Na2Li2SrP2 [R-3m] by LC-ωPBE -> V/N 20.3 A^3/atom
ScMnS₃ (scandium manganese sulfide) [Pnma, #62] by r2SCAN meta-GGA -> V/N 18.1 A^3/atom
Au₂CaGeS₂Se₂ [C2, #5] by HSE06+D3 -> V/N 25.1 A^3/atom
FeN (iron nitride) [I4/mmm, #139] by r2SCAN meta-GGA -> V/N 8.9 A^3/atom [experimental value: FeN (F-43m): volume = 9.99 Å³/atom (diffraction)]
Pt₃Sn intermetallic [Fm3̄m, #225] by HSE06 hybrid DFT -> V/N 16.4 A^3/atom [experimental value: Pt3Sn (Pm-3m): volume = 16.00 Å³/atom (diffraction)]
Zr₃TiAs₄ (zirconium titanium arsenide) [P3m1, #156], at p = 5 GPa by HSE06 hybrid DFT -> V/N 18.7 A^3/atom
Al2NP [R3m], +0.8% biaxial strain in the (10-10) plane by r²SCAN+D3(BJ) -> V/N 15.0 A^3/atom
Ta2WCo5 [Pmmm] by DFT (PBEsol) -> V/N 12.4 A^3/atom
CoSnO₃ (cobalt tin oxide) [R3̄, #148], -2% [0001] uniaxial strain by BEEF-vdW -> V/N 11.8 A^3/atom
YAlN₂ (yttrium aluminum nitride) [C2/m, #12] by r2SCAN meta-GGA -> V/N 12.0 A^3/atom
Sc3UCo6Ge2 [P3m1], +1% biaxial strain in the (0001) plane by PET-OMat-S (machine-learned potential) -> V/N 14.5 A^3/atom
Ti₃CoPt₂Si₃ (titanium cobalt platinum silicide) [P3m1, #156], (0001) biaxial strain, ε = +1% by PET-OMAD-S (machine-learned potential) -> V/N 16.2 A^3/atom
CdMg₂S₂Te [Cmc2₁, #36] by r2SCAN meta-GGA -> V/N 26.5 A^3/atom
Sr₃SnS (strontium tin sulfide) [Pm3̄m, #221] by r2SCAN meta-GGA -> V/N 36.0 A^3/atom
YIr₂B₂ (yttrium iridium boride) [Fddd, #70] by r2SCAN meta-GGA -> V/N 14.6 A^3/atom [experimental value: volume = 14.40 Å³/atom (diffraction)]
MgCu2TiTe4 [Pmm2] by r2SCAN meta-GGA -> V/N 28.8 A^3/atom
InGa₄Al₂N₇ (indium gallium aluminum nitride) [R3m, #160] by SevenNet-0 (machine-learned potential) -> V/N 12.0 A^3/atom
InS (indium sulfide) [P6₃/mmc, #194] by r²SCAN+D3(BJ) -> V/N 26.5 A^3/atom [experimental value: InS (Pnnm): volume = 23.29 Å³/atom (diffraction)]
PdCu₄ intermetallic [C2/m, #12] by EAM (force field) -> V/N 12.5 A^3/atom [experimental value: PdCu4 (P42/m): volume = 12.44 Å³/atom (diffraction)]
BaLa₂O₂ (barium lanthanum oxide) [I4/mmm, #139], (110) biaxial strain, ε = +3% by optPBE-vdW -> V/N 36.0 A^3/atom
CaCoPd₂Ga₄ intermetallic [R3̄m, #166] by DFT (PBEsol) -> V/N 16.5 A^3/atom
monoclinic NbTe₂ [C2/m, #12], +2.25% [010] uniaxial strain by r2SCAN meta-GGA -> V/N 27.8 A^3/atom [experimental value: unstrained NbTe2 (C2/m): volume = 26.20 Å³/atom (diffraction)]
MgCoCu₂B (magnesium cobalt copper boride) [P4/mmm, #123] by PET-OMat-S (machine-learned potential) -> V/N 12.1 A^3/atom
HfV₂N (hafnium vanadium nitride) [P4/nmm, #129] by DFT (PBEsol) -> V/N 12.5 A^3/atom
Ga5AlB2N8 [P3m1], at 6 GPa by r2SCAN meta-GGA -> V/N 9.7 A^3/atom
TiCr₂Te₂Se₂ [Cm, #8], -0.5% [100] uniaxial strain by DFT (PBEsol) -> V/N 20.9 A^3/atom
Zr6Ge2N [P-31m], -2% biaxial strain in the (11-20) plane by PET-MAD-S 1.6 (machine-learned potential) -> V/N 20.1 A^3/atom
TaRuFeAl [F-43m] by DFT (PBEsol) -> V/N 13.5 A^3/atom
HgB₂GeO₆ [R3̄, #148], (112̄0) biaxial strain, ε = -1.5% by DFT (PBEsol) -> V/N 9.9 A^3/atom
TeAsBr [P3m1] by r²SCAN+D3(BJ) -> V/N 28.7 A^3/atom
MnIrPt₆ intermetallic [I4/mmm, #139] by SevenNet-l3i5 (machine-learned potential) -> V/N 15.3 A^3/atom
Ti₂CuAl₂ intermetallic [R3m, #160], -1% [0001] uniaxial strain by PET-OMAD-S (machine-learned potential) -> V/N 15.3 A^3/atom